DFT results

MgIn2S4 [Imma] was studied in LDA, where its formation energy per atom equals -0.9 eV per atom.

Within r²SCAN+D3, scheelite-type BaMoO₄ [I4₁/a, No. 88] is found to have a calculated smallest valence-to-conduction band separation at the same k-point of 4.51 eV. In the lab, it shows an optical gap of 4.3 eV (scheelite, powder, solid-state synthesis at 900 C, crystallite size 154 nm, UV-Vis absorption).

Within PBE+D3, hcp Ho (remark: 4f moments left out) is found to have a magnetization M of 0.0 Bohr magnetons per atom. In the lab, it shows a saturation moment per atom of 10.34 μB (low-temperature saturation magnetization).

cubic ZnS₂ [Pa-3, No. 205] was studied in vdW-DF-cx, where its cell parameter a equals 5.914 angstrom. Experimentally, it has a = 5.954 Å (pyrite, synthesized under high pressure).

santarosaite (CuB₂O₄) was studied in PBE0, where its average volume per atom equals 9 Å³ per atom. In the lab, CuB2O4 (I-42d) shows a volume of 8.82 Å³/atom (diffraction).

wolframite-type FeWO₄ was studied in revTPSS, where its average volume per atom equals 11 Å³ per atom. As measured, it has a volume of 11.13 Å³/atom (diffraction).

Within BLYP, chalcopyrite CuAlS₂ is found to have a formation energy per atom of -1.0 eV per atom.

Within BLYP, orthorhombic EuCdGeS₄ [Ama2, No. 40] is found to have a spin moment per Eu atom of 6.83 μ_B.

Within SCAN, monoclinic NbSe₃ [P2₁/m, No. 11] is found to have a bulk modulus B0 of 34 GPa.

tetragonal spinel LiZnNbO₄ was studied in r²SCAN+D4, where its average volume per atom equals 11 Å³ per atom. Experimentally, it has a volume of 11.09 Å³/atom (diffraction).

empressite (AgTe) (geometry from r2SCAN plus rVV10 nonlocal correlation) was studied in TASK, where its calculated smallest valence-to-conduction band separation at the same k-point equals 0.76 eV. Experimentally, AgTe (Pnma) has a band gap of 0.73 eV (orthorhombic).

tetragonal Hf₃Ge₂ [P4/mbm, No. 127] was studied in optB86b-vdW, where its cell parameter a equals 7.108 angstrom and its unit cell dimension c equals 3.674 angstrom. In the lab, it shows a = 7.06, c = 3.72 Å (U3Si2 type).

delafossite CuFeO2 [R-3m] was studied in r²SCAN+rVV10, where its calculated band gap equals 0.6 eV. In the lab, it shows a band gap of 1.5 eV (delafossite).

Within B3LYP, cubic Yb₂CdS₄ [Fd-3m, No. 227] is found to have a calculated smallest valence-to-conduction band separation at the same k-point of 1.81 eV. In experiments on Yb2CdS4 (Fd-3m), the optical gap is 2.5 eV (spinel, approximate, optical absorption).

Within optB86b-vdW, orthorhombic Na₂SiO₃ [Cmc2₁, No. 36] is found to have a cell parameter a of 10.568 angstrom, a lattice constant b of 6.096 angstrom and a unit cell dimension c of 4.827 angstrom. Experimentally, it has a = 10.43, b = 6.02, c = 4.81 Å (diffraction, on the paper's own axes).

FeSi2 [Cmce] was studied in rVV10, where its spin moment per Fe atom equals 0.00 μ_B.

Within PBE0, cubic Ru₂TiSi [Fm-3m, No. 225] is found to have a cell parameter a of 5.936 angstrom. Experiment gives Ru2TiSi (Fm-3m) a = 5.96 Å (L2_1, powder, XRD Rietveld refinement).

Within GGA-PBEsol, cubic Cu₂NiSn [Fm-3m, No. 225] is found to have a formation energy per atom of 0.0 eV per atom. In the lab, Cu2NiSn (alloy, Fm-3m) shows a formation enthalpy of -56.39 kJ/mol (298 K, tin solution drop calorimetry).

OsO4 [C2/c] was studied in rev-vdW-DF2, where its calculated band gap equals 3.3 eV.

Within r²SCAN+U, Ni3TeO6 [R3] is found to have an average volume per atom of 10 Å³ per atom. Experimentally, Ni3TeO6 (R3) has a volume of 10.34 Å³/atom (diffraction).

orthorhombic Tl₂Cu₂SnS₄ [Ibam, No. 72] was studied in revPBE+D3 (remark: D3 may have made this false), where its average volume per atom equals 24 Å³ per atom. When it is measured, the volume is 22.58 Å³/atom (175 K, diffraction).

hexagonal HoMnO₃ [P6₃cm, No. 185] was studied in optB86b-vdW (remark: in its own antiferromagnetic order; 4f moments left out), where its magnetization M equals 0.0 Bohr magnetons per atom.

Ba2Cu3O4Cl2 [I4/mmm] was studied in PBE+D3, where its formation energy per atom equals -1.6 eV per atom.

thiospinel ZnCr₂S₄ was studied in HSE06+D3 (remark: D3 may have made this false), where its average volume per atom equals 18 Å³ per atom. In experiments on it, the volume is 17.72 Å³/atom (diffraction).

cubic CaB₆ [Pm-3m, No. 221] was studied in optB88-vdW, where its shear modulus (isotropic average) equals 85.1 GPa, its isotropic modulus of elasticity E equals 215 GPa, its isotropic Poisson's ratio equals 0.264, its elastic constant C11 equals 437 GPa, its elastic constant C12 equals 9.9 GPa and its elastic constant C13 equals 9.9 GPa. Experiment gives it a Young's modulus of 452 GPa (CaB6 type).

Within HSE, BaCrO4 [Pnma] (on the r2SCAN structure) is found to have a calculated smallest valence-to-conduction band separation at the same k-point of 4.41 eV. When BaCrO4 (Pnma) is measured, the optical gap is 2.63 eV (at an unstated temperature).

cubic SiP₂O₇ [Pa-3, No. 205] was studied in r²SCAN, where its energy of cohesion equals 5.60 eV per atom.

Within r²SCAN0, rock-salt VO is found to have a ΘD of 697 K. In the lab, it shows a Debye temperature of 614 K.

Within HSE06+D3, pyrite-type NiSe₂ [Pa-3, No. 205] (remark: D3 may have made this false) is found to have a calculated smallest valence-to-conduction band separation at the same k-point of 1.01 eV.

orthorhombic BaLa₂In₂S₇ [Pbam, No. 55] was studied in rev-vdW-DF2, where its formation energy per atom equals -1.7 eV per atom.

zinc-blende CuBr was studied in revTPSS, where its shear modulus (isotropic average) equals 9.71 GPa, its isotropic modulus of elasticity E equals 27.3 GPa, its isotropic Poisson's ratio equals 0.405, its elastic constant C11 equals 54.9 GPa, its elastic constant C12 equals 44.3 GPa and its elastic constant C13 equals 44.3 GPa. Experimentally, it has a C11 of 43.5 GPa and a C12 of 34.9 GPa.

hexagonal GaS was studied in HSE, where its electronic contribution to the dielectric constant equals 4.95. In the lab, GaS (P63/mmc) shows an electronic permittivity of 6.54 (beta, hexagonal layered, single crystal, in the basal plane, 300 K, refractive index dispersion from transmission and reflection).